{"compound": "Mn₅O₈", "space_group": "C2/m, No. 12", "method": "PBE+U", "atomic volume [A^3/atom]": 11, "experimental value": "volume = 10.42 Å³/atom (diffraction)"}
{"compound": "Rh₇Ca₄As₆", "space_group": "Im3̄m, No. 229", "method": "PBE", "atomic volume [A^3/atom]": 17}
{"compound": "ThNdGeP", "space_group": "I4₁md, No. 109", "method": "PBEsol", "atomic volume [A^3/atom]": 26}
{"compound": "Eu3B2N4", "space_group": "Immm", "method": "r2SCAN", "atomic volume [A^3/atom]": 15}
{"compound": "BaSc2OF6", "space_group": "Amm2", "method": "r2SCAN", "atomic volume [A^3/atom]": 14}
{"compound": "RbPdAuCl4", "space_group": "P-1", "method": "r²SCAN+rVV10", "atomic volume [A^3/atom]": 27}
{"compound": "Re₅W₃Ta₈Se₂", "space_group": "P4mm, No. 99", "method": "r²SCAN+rVV10", "atomic volume [A^3/atom]": 17}
{"compound": "NaSbBr₆", "space_group": "R3̄, No. 148", "method": "r2SCAN", "atomic volume [A^3/atom]": 32}
{"compound": "Li2MnCrO4", "space_group": "C2/c", "method": "r²SCAN+U", "atomic volume [A^3/atom]": 9}
{"compound": "lanthanum pentaphosphide (LaP₅)", "space_group": "P2₁/m, No. 11", "method": "r2SCAN", "atomic volume [A^3/atom]": 22}
{"compound": "NiAs-type VP", "space_group": "P63/mmc", "system": "no spin", "method": "r2SCAN", "atomic volume [A^3/atom]": 13, "experimental value": "VP (P63/mmc): volume = 13.62 Å³/atom (diffraction)"}
{"compound": "TiTl₄O₄", "space_group": "I4̄, No. 82", "method": "HSE06", "atomic volume [A^3/atom]": 25}
{"compound": "OsRuRe₂", "space_group": "Imm2, No. 44", "method": "r2SCAN", "atomic volume [A^3/atom]": 14}
{"compound": "ordered Ba₀.₅Sr₀.₅S₂", "space_group": "C2/m, No. 12", "method": "r²SCAN+rVV10", "atomic volume [A^3/atom]": 28}
{"compound": "ordered ThSe₀.₅S₁.₅", "space_group": "Pmc2₁, No. 26", "method": "r2SCAN", "atomic volume [A^3/atom]": 23}
{"compound": "Gd2S3", "space_group": "Pnma", "method": "r²SCAN+rVV10", "atomic volume [A^3/atom]": 22, "experimental value": "volume = 22.06 Å³/atom (293 K, diffraction)"}
{"compound": "Sc₂OCl", "space_group": "P3̄m1, No. 164", "method": "r²SCAN+rVV10", "atomic volume [A^3/atom]": 16}
{"compound": "LuLaAg₂S₄", "space_group": "Pc, No. 7", "method": "r2SCAN", "atomic volume [A^3/atom]": 24}
{"compound": "RbLuF4", "space_group": "R-3m", "method": "r2SCAN", "atomic volume [A^3/atom]": 17}
{"compound": "ordered Ga₀.₅Al₀.₅N", "space_group": "Pna2₁, No. 33", "method": "HSE06", "atomic volume [A^3/atom]": 11}
{"compound": "Th₆Na₁₁CsF₃₆", "space_group": "R3, No. 146", "method": "r2SCAN", "atomic volume [A^3/atom]": 14}
{"compound": "Mn₃AsSe₂", "space_group": "R3m, No. 160", "method": "r2SCAN", "atomic volume [A^3/atom]": 19}
{"compound": "CrLaOSe", "space_group": "P4/nmm, No. 129", "method": "r2SCAN", "atomic volume [A^3/atom]": 19}
{"compound": "MoVLiCl₆", "space_group": "R3, No. 146", "method": "r²SCAN+U", "atomic volume [A^3/atom]": 22}